Calculated properties

Within PBEsol, ordered Ge$_{1.5}$Si$_{1.5}$N$_{4}$ (P$\bar{6}$, hexagonal) is found to have a lattice constant a of 7.835 Å, a lattice constant c of 2.995 Å, a density of 4.320 g/cm³, a mean distance to the nearest neighbour of 1.766 Å and a mean distance from Si to its 4 nearest neighbours of 1.746 Å.
Within PBEsol, P substituting for Ge (PGe) (site 5 of 6) in ordered Sn$_{0.25}$Si$_{0.25}$Ge$_{0.5}$ (P3m1, trigonal) (x_P = 16.7%) is found to have a lattice constant a of 4.150 Å, a lattice constant c of 19.78 Å, a mean distance from the doped site to its 4 nearest neighbours of 2.474 Å and a change in volume per atom of -1.144 %.
Sb substituting for Te (SbTe) (next to 3 Ga) in ordered In$_{0.25}$Ga$_{0.75}$Te$_{0.5}$Se$_{0.5}$ (P3m1, trigonal) (site fraction 1/8) was studied in PBE+D3(BJ), where its lattice constant a equals 3.966 Å, its lattice constant c equals 16.34 Å, its mean distance from the doped site to its 3 nearest neighbours equals 2.631 Å and its change in volume per atom equals -1.147 %.
Within PBEsol, Ag3O4 (P21/c) is found to have a lattice constant a of 3.611 Å, a lattice constant b of 9.169 Å, a lattice constant c of 5.620 Å, a density of 7.145 g/cm³, a mean distance to the nearest neighbour of 2.027 Å and a β of the conventional cell of 104.5 °. Experimentally, it has a = 3.579, b = 9.208, c = 5.677 Å (X-ray diffraction, on the paper's own axes).
CaZnO$_{2}$ (P3m1, trigonal) was studied in PBEsol, where its lattice constant a equals 3.493 Å and its lattice constant c equals 16.34 Å.
Within LDA, YScIn$_{2}$N$_{4}$ (P2/m, monoclinic) is found to have a lattice constant a of 5.552 Å, a lattice constant b of 3.309 Å, a lattice constant c of 5.728 Å, a density of 7.047 g/cm³, a mean distance to the nearest neighbour of 2.287 Å and a β of the conventional cell of 110.1 °.
Within PBE+D3(BJ), hexagonal VWS₄ (P6̄m2, no. 187) is found to have a lattice constant a of 3.146 Å and a lattice constant c of 11.85 Å.
Ti$_{3}$TaAl$_{8}$ (Cm, monoclinic) was studied in PBEsol, where its lattice constant a equals 7.794 Å, its lattice constant b equals 7.944 Å, its lattice constant c equals 6.360 Å, its density equals 4.788 g/cm³, its mean distance to the nearest neighbour equals 2.706 Å and its β of the conventional cell equals 107.8 °.
Within LDA, Pb substituting for Ga (PbGa) in chalcopyrite CuGaSe$_{2}$ (I$\bar{4}$2d, tetragonal) (site fraction 1/8) is found to have a lattice constant a of 5.560 Å, a lattice constant c of 11.15 Å, a mean distance from the doped site to its 4 nearest neighbours of 2.736 Å and a change in volume per atom of 2.686 %.
hexagonal Lu$_{2}$O$_{3}$ was studied in r²SCAN, where its lattice constant a equals 3.566 Å, its lattice constant c equals 5.757 Å, its density equals 10.42 g/cm³, its mean distance to the nearest neighbour equals 2.218 Å and its mean distance from Lu to its 7 nearest neighbours equals 2.321 Å. Experiment gives Lu2O3 (cubic, Ia-3) a density of 9.41 g/cm³ (298 K).
HfTiN2 (Pmmn) was studied in PBEsol, where its lattice constant a equals 3.095 Å, its lattice constant b equals 4.375 Å, its lattice constant c equals 6.163 Å, its density equals 10.12 g/cm³, its mean distance to the nearest neighbour equals 2.150 Å and its shortest distance between two atoms equals 2.116 Å.
Na$_{2}$NbSbO$_{6}$ (R3, rhombohedral) was studied in PBE, where its lattice constant a equals 5.410 Å and its lattice constant c equals 15.99 Å.